{"formula": "Na2BrI", "case": "sheet", "xc": "DFT-PBEsol", "remark": "doubtful", "E_vac − E_VBM [eV]": 6.24}
{"formula": "MnCu14Al", "sg": "P4/mmm, No. 123", "xc": "SevenNet-l3i5 (machine-learned potential)", "remark": "without LO-TO splitting", "highest-frequency Γ mode without LO–TO splitting [1/cm]": 297}
{"formula": "C38H22", "sg": "P21/c", "xc": "PET-MAD-S 1.6+D3(BJ) (machine-learned potential)", "atomic volume [Å^3/atom]": 10.4, "observed": "volume 10.64 Å³/atom (173 K, diffraction)"}
{"formula": "NiIr2Si2", "sg": "P-3m1, No. 164", "xc": "DFT-r2SCAN", "density of electronic states g(E) within roughly 0.2 eV on either side of the Fermi level [states/eV per atom]": 0.528}
{"formula": "rocksaline MgMoN2", "case": "applied [11-20]–[0001] shear of +1.5%", "xc": "GLLB-SC", "theoretical lowest direct band-gap energy E_dir [eV]": 2.048}
{"formula": "CrAu4", "sg": "I4/m, No. 87", "case": "magnetic moments in a 120° spiral", "xc": "DFT-PBEsol", "magnetization M [Bohr magnetons per atom]": 0.00}
{"formula": "RbKCdO2", "sg": "I4mm, No. 107", "case": "(001) plane strained biaxially by +1.5%", "xc": "r2SCANh", "onset energy of strong light absorption (abs. coeff. 10/μm) [eV]": 3.912, "reflectance R at λ = 589 nm [%]": 8.997, "refractive index at 589 nm": 1.857, "extinction coefficient at 589 nm": 0.000, "refractive index at 193 nm": 1.277, "extinction coefficient at 193 nm": 1.290}
{"formula": "Sc2In2Al3Sb7", "sg": "Cm, No. 8", "xc": "DFT-r2SCAN", "avg. NN distance at the Sb site (6 neighbors) [Å]": 2.955}
{"formula": "Rb2SnH5F", "sg": "I4mm, No. 107", "xc": "SOGGA11-X", "onset energy of strong light absorption (abs. coeff. 10/μm) [eV]": 7.024, "reflectance R at λ = 589 nm [%]": 5.371, "refractive index at 589 nm": 1.603, "extinction coefficient at 589 nm": 0.000, "refractive index at 193 nm": 1.903, "extinction coefficient at 193 nm": 0.067}
{"formula": "LaPt2Ni", "sg": "P4/mmm, No. 123", "xc": "DFT-r2SCAN", "density [g/cm^3]": 13.79, "average nearest-neighbor distance ⟨d_NN⟩ [Å]": 2.895, "a-axis lattice constant [Å]": 4.094, "c-axis length [Å]": 4.223, "avg. NN distance at the La site (12 neighbors) [Å]": 2.926}
{"formula": "Rb2AsSiH", "sg": "P2_1/m, No. 11", "xc": "PET-MAD-S 1.6 (machine-learned potential)", "formation energy [eV atom⁻¹]": -0.35}
{"formula": "Cd3Be2S5", "sg": "Imm2", "xc": "DFT-r2SCAN", "theoretical lowest direct band-gap energy E_dir [eV]": 2.330}